First-principles data

Formula & Space group & Theory & Remark & E_f [eV/atom] & experiment \\
\hline
chalcopyrite CuAlS2 & - & optB86b-vdW & - & -0.9 & - \\
Ca10Ge16B6O51 & Pba2, no. 32 & BLYP & - & -2.2 & - \\
defect chalcopyrite ZnIn2Te4 & - & revPBE & - & -0.4 & - \\
austenitic Ni2MnGa & - & optB86b-vdW & - & -0.3 & formation enthalpy -119.2 kJ/mol, or -0.3089 eV/atom (298 K, direct reaction calorimetry) \\
B2 NiGa & - & B3LYP & - & -0.3 & formation enthalpy -91 kJ/mol (B2) \\
HgF2 & Fm-3m, no. 225 & PET-OMATPES (a learned potential that was trained on r²SCAN), at its own relaxed structure and not DFT's & - & -1.6 & formation enthalpy -422.58 kJ/mol (298 K) \\
FeO & Fm-3m, no. 225 & revPBE+D3 & - & -0.8 & formation enthalpy -272 kJ/mol, or -1.41 eV/atom (powder, tabulated thermochemical value) \\
spinel MnCr2S4 & Fd-3m, no. 227 & BLYP & - & -0.8 & - \\
IrS2 & Pnma, no. 62 & PET-OMat (a learned potential that was trained on PBE), at its own relaxed structure and not DFT's & - & -0.4 & formation enthalpy -138 kJ/mol \\
trigonal CsNO3 & - & rev-vdW-DF2 & - & -1.1 & formation enthalpy -121.14 kcal/mol (298 K) \\
Fe2(SeO3)3 & P63/m, no. 176 & DFT (PBE) & - & -0.9 & Fe2(SeO3)3 (phase not stated): formation enthalpy -1706.2 kJ/mol (298 K) \\
Ti2AlC MAX phase & - & OFR2 & - & -0.8 & - \\
AgInTe2 & I-42d, no. 122 & BEEF-vdW & - & -0.3 & formation enthalpy -123 kJ/mol \\
UB4 & P4/mbm, no. 127 & r²SCAN0 & - & -0.8 & formation enthalpy -245.6 kJ/mol (298 K) \\
La4Ni3O10 & Cmce & r²SCAN+D3 & - & -2.7 & - \\
SeCl4 & C2/c, no. 15 & DFT (PBE) & it relaxed far from the starting structure & -0.4 & formation enthalpy -46.1 kcal/mol (298 K) \\
PbB4O7 & Pmn21, no. 31 & r²SCAN+rVV10, corrected for spin-orbit coupling & - & -2.5 & formation enthalpy -683 kcal/mol (polycrystal, 298 K, solution calorimetry) \\
Ba5In4Te4S7 & Imm2, no. 44 & HSE06+D3 & - & -1.5 & - \\
Cs2ZnGe3Se8 & P212121 & r²SCAN+D3 & - & -0.8 & - \\
A15 V3Si & - & DFT (PBE) & - & -0.5 & formation enthalpy -154.9 kJ/mol, or -0.4014 eV/atom (cubic) \\
Tl2CdSnSe4 & I-42m, no. 121 & r²SCAN+rVV10, corrected for spin-orbit coupling & - & -0.5 & - \\
L12 LiAl3 & - & vdW-DF2 & - & -0.2 & - \\
K2CuNbS4 & Fddd & BEEF-vdW & - & -1.1 & - \\
Heusler Ru2MnGa & - & revTPSS & - & -0.3 & - \\
KEuPSe4 & P21/m, no. 11 & B3LYP & - & -1.1 & - \\
La4FeSb2S10 & Pbcm, no. 57 & DFT (PBE) & - & -1.4 & - \\
B27 FeB & - & revTPSS & - & -0.4 & formation enthalpy -71.13 kJ/mol, or -0.3686 eV/atom (298 K) \\
Hf3Si2 & P4/mbm & DFT (PBE) & - & -0.8 & - \\
HfGeO4 & I41/a & HSEsol & - & -2.8 & - \\
scheelite-type BaWO4 & I41/a & revPBE+D3 & - & -2.6 & formation enthalpy -402 kcal/mol (298 K) \\
Sr4V2O4(Se2O5)(SeO3)4 & Fdd2 & PBE+D3 & - & -1.8 & - \\
Pb4Ga4GeS12 & P-421c, no. 114 & vdW-DF2 & - & -0.7 & - \\